Computed values

| Formula | Symmetry | Functional | Volume [Å³/atom] | expt. |
|---|---|---|---|---|
| Na2LaBiTe2S2 | P2/m | GGA-PBEsol | 29.1 | - |
| titanium arsenide Ti2As | P-62m | HSE | 15.7 | - |
| magnesium gallium oxide Mg3Ga2O6 | R3m | r²SCAN+D3(BJ)-ATM | 11.0 | - |
| intermetallic NdNi4In | F-43m | GGA-PBEsol | 14.2 | - |
| BaLu2O3 | P-3m1 | r²SCAN | 15.4 | - |
| Zn2SiO4 | I-42m | r²SCAN | 12.3 | Zn2SiO4 (R-3): volume 12.42 Å³/atom (diffraction) |
| magnesium zinc oxide MgZn4O5 | R3m | GGA-PBEsol | 11.8 | - |
| B20 PtAl | P2_13 | r²SCAN+rVV10 | 14.4 | - |